Calculations on rhombohedral Rb$_4$KH$_5$ (#166) ((0001) plane strained biaxially by -3%, remaining dimensions unchanged) with r2SCAN+D3(BJ) yield a calculated smallest direct gap of 3.366 eV. Calculations on MgAg2Al2 (C2/m) with DFT (PBEsol) yield a bulk modulus of 83 GPa. Calculations on Ta₂CrFe (P4/mmm) with hybrid DFT (HSE06) (remark: doubtful) yield a lowest optical phonon at the zone centre (negative if imaginary) of 97.79 cm⁻¹. With DFT (r2SCAN), we obtain for BiLaO$_6$Sc$_2$ (Cc, no. 9) a mean electronic relative permittivity of 5.002 and a long-wavelength refractive index (mean over directions) of 2.237. With DFT (r2SCAN), we obtain for TaV$_{2}$ZrN$_{4}$ (No. 10) a formation energy of -1.34 eV/atom. With DD-RSH-CAM+SOC, we obtain for Zn$_{2}$Sb$_{2}$O$_{7}$ (No. 15) (at the lattice parameters of Zn$_{2}$V$_{2}$O$_{7}$) a calculated band gap of 4.40 eV. Calculations on SnPdBaSi$_{2}$ (No. 107) with MACE-MPA-0 (machine-learned potential) yield a volume of 22.9 Å³/atom. With SCAN0, we obtain for Zn$_{2}$MgSeTe$_{2}$ (No. 156) a calculated band gap of 2.34 eV. With MACE-MPA-0 (machine-learned potential), we obtain for GaRbGeBr$_{5}$Cl (No. 1) (remark: doubtful: the cell and its end members may not have kept one structure) an energy of mixing from RbGaGeBr6 and RbGaGeCl6 in the P312 structure of -2.102 meV/atom. Calculations on WTiGe$_{2}$Si$_{2}$ (No. 22) with DFT (r2SCAN) yield a density of states within about 0.2 eV of the Fermi level of 0.336 states/eV per atom, a Drude plasma energy (mean over directions) of 3.330 eV and a resistivity times mean free path, ρλ (mean over directions) of 21.06 10⁻¹⁶ Ω m². With modified Tersoff (force field), we obtain for BC8 Si (P = 2 GPa) a lowest optical phonon at the zone centre (negative if imaginary) of -103.6 cm⁻¹. Experimentally, GaAs (phase not stated) has a band gap of 1.43 eV (low-temperature grown). With HISS, we obtain for wurtzite GaAs (No. 186) (applied [0001]–[11$\bar{2}$0] shear of +4.5%) a calculated band gap of 1.69 eV. With HSE06+D3(BJ), we obtain for SnCu$_{2}$Cl$_{6}$ (No. 146) (+1.5% (0001) biaxial strain) a lowest optical phonon at the zone centre (negative if imaginary) of 62.86 cm⁻¹. Calculations on LuAl2Si2 (P-3m1) (+0.8% biaxial strain in the (0001) plane) with DFT (PBEsol) yield a lowest optical phonon at the zone centre (negative if imaginary) of 154.2 cm⁻¹. Calculations on CdAgKSe$_{2}$ (No. 13) with DFT (r2SCAN) yield an electron effective mass of 0.32 m_e. Calculations on ZnSr$_{2}$O$_{2}$Cl$_{2}$ (No. 139) with SevenNet-l3i5 (machine-learned potential) yield an elastic constant C44 of 24.74 GPa, a Poisson's ratio (Hill average) of 0.270, a longitudinal speed of sound in a polycrystal of 4.632 km/s, a transverse speed of sound in a polycrystal of 2.600 km/s and an elastic Debye temperature of 325.0 K. Experimentally, unstrained MoNiO4 (P2/c) has a highest zone-centre phonon of 852 cm⁻¹ (polycrystal, 295 K, Raman spectroscopy). With DFT (r2SCAN), we obtain for wolframite-type MoNiO$_{4}$ (+2% biaxial strain parallel to (010), zero out-of-plane strain) (remark: not the ground state; without LO-TO splitting) a highest zone-center phonon of 818 cm-1. Calculations on VTiGe (No. 139) with hybrid DFT (HSE06) (remark: doubtful: it includes the strain energy of another functional's geometry) yield a formation energy of -0.68 eV/atom. Calculations on ZnLaPO (No. 166) with SCAN+rVV10 (remark: doubtful: it includes the strain energy of another functional's geometry) yield a formation energy of -2.13 eV/atom. With HSEsol, we obtain for Ru$_{2}$ZrSi (No. 225) a calculated band gap of 0.91 eV. With DFT (PBEsol), we obtain for wurtzite-derived Zn$_{2}$PN$_{3}$ (-2% (010) biaxial strain) a calculated smallest direct gap of 3.445 eV. Calculations on ZnRuTi$_{2}$ (No. 123) with DFT (PBEsol) (remark: without LO-TO splitting) yield a highest zone-center phonon of 308 cm-1. Calculations on AlInP$_{2}$ (No. 115) (P = 1 GPa) with hybrid DFT (HSE06) yield a lowest optical phonon at the zone centre (negative if imaginary) of 64.54 cm⁻¹. Calculations on GeBiTe$_{3}$ (No. 148) with HSE06+D3(BJ) yield an electron effective mass of 0.11 m_e. Calculations on ReCaF$_{6}$ (No. 148) (-1% (11$\bar{2}$0) biaxial strain) with DFT (PBEsol) yield a lattice constant c of 14.37 Å, a density of 3.986 g/cm³, a mean distance to the nearest neighbour of 1.988 Å, a shortest distance from Re to its first shell of neighbours of 1.952 Å, a longest distance from Re to its first shell of neighbours of 1.953 Å and a strain normal to the (11-20) plane of -0.096 %. Calculations on Cu$_{2}$MgSiSe$_{4}$ (No. 121) with hybrid DFT (HSE06) yield a calculated smallest direct gap of 2.017 eV and a hole mass (harmonic mean over directions) of 0.439 m_e. With SCAN, we obtain for TaSi$_{2}$C$_{3}$ (No. 156) a density of states within about 0.2 eV of the Fermi level of 0.350 states/eV per atom. With DFT (PBEsol), we obtain for ZnO$_{2}$ (No. 205) (-0.5% (110) biaxial strain) a volume of 9.6 Å³/atom. With AM05, we obtain for Mg2PdNi (P4/mmm) a density of states within about 0.2 eV of the Fermi level of 0.364 states/eV per atom. Calculations on In$_{6}$Ti (No. 225) (at the lattice parameters of ZrIn$_{6}$) with PBEsol+DMFT yield a calculated band gap of 0.00 eV. With DFT (PBEsol), we obtain for FeRbF$_{6}$ (No. 166) a bulk modulus of 15 GPa. With DFT (PBEsol), we obtain for Al$_{2}$GaBAs$_{4}$ (No. 38) a volume of 20.4 Å³/atom.